DFT results

Formula; Space group; System; lab value; Functional; Remark; Result
Pt; Fm-3m; -; C44 = 76.5 GPa (single crystal, 300 K), Poisson's ratio = 0.377, longitudinal speed of sound = 3.96 km/s (298 K), transverse speed of sound = 1.67 km/s (polycrystal, 293 K), Debye temperature = 225 K; DFT-PBE; -; "elastic modulus C44 66.54 GPa; ν_H 0.395; longitudinal sound velocity v_l (polycrystalline) 3.975 km/s; v_t (polycrystal) 1.653 km/s; Debye temperature from elastic constants 223.0 K"
AlB5N5P; Cm; -; -; PET-MAD-S 1.6+D3(BJ) (machine-learned potential); -; enthalpy of formation -1.03 eV per atom
SrPbO3 (strontium plumbate); I4/mcm; on the lattice of BaPbO3; unstrained SrPbO3 (Pnma): band gap = 1.76 eV (optical); DFT-PBEsol; doubtful: the gap is so narrow that the bands may be crossed or inverted; calculated E_g^dir 0.118 eV
CoNi2B3; Amm2; -; -; DFT-r2SCAN; doubtful: it includes the strain energy of another functional's geometry; enthalpy of formation -0.25 eV per atom
LiAgTa2O6; R3; -0.5% biaxial strain in the (0001) plane; -; DFT-PBEsol; -; "E_strain 0.521 meV/atom; mean biaxial stress (tension positive) -1.131 GPa"
safflorite (cobalt diarsenide); Pnnm; -; CoAs2 (P21/c): volume = 15.42 Å³/atom (diffraction); DFT-PBEsol; -; volume 15.1 Å³/atom
L10 PdPt; P4/mmm; -; -; DFT-PBEsol; without LO-TO splitting; highest phonon wavenumber at q = 0 (without LO–TO splitting) 216 cm^-1
Cs2PtAuO6; Fm-3m; -; -; DFT-r2SCAN; -; DOS near E_F (about ±0.2 eV) 1.226 states/eV per atom
rutile titania; P42/mnm; -; band gap = 3.1 eV (rutile, bulk); DFT (LDA); -; calculated VBM–CBM gap 1.81 eV
MnCoGe; P63/mmc; +2% biaxial strain in the (0001) plane; MnCoGe (hexagonal Ni2In-type, P63/mmc): ordered moment = 2.4 μB (for Mn, NMR); DFT-r2SCAN; -; "DOS near E_F (about ±0.2 eV) 0.383 states/eV per atom; spin polarization ratio near the Fermi energy 1.51 %; largest single-site spin moment (m_max) 3.649 Bohr magnetons"
CoCu; P4/nmm; -; -; PET-OMat-S (machine-learned potential); -; volume 11.3 Å³/atom
Tl2In2V2O7; P-3m1; -; -; PBE+U; -; enthalpy of formation -1.84 eV per atom
HfSiO4 (hafnium orthosilicate); Ima2; -; HfSiO4 (hafnon, zircon type, I41/amd): density = 6.976 g/cm³ (from X-ray cell); DFT-PBE; -; "lattice constant a 5.587 Å; unit cell dimension b 10.07 Å; c lattice constant 10.85 Å; density ρ 2.942 g/cm3; average distance from each atom to its closest neighbor 1.729 Å; shortest Hf nearest-neighbour distance 1.917 Å"
LiSr3SbO6; R-3c; -; -; SevenNet-l3i5 (machine-learned potential); -; "elastic modulus C44 39.62 GPa; ν_H 0.279; longitudinal sound velocity v_l (polycrystalline) 5.433 km/s; v_t (polycrystal) 3.008 km/s; Debye temperature from elastic constants 408.6 K"
NbTa2C3; P-62m; at 10 GPa; -; r²SCAN+rVV10; -; calculated VBM–CBM gap 0.00 eV
ZrNb5CN5; P4mm; -; -; DFT-PBE; -; DOS near E_F (about ±0.4 eV) 0.445 states/eV per atom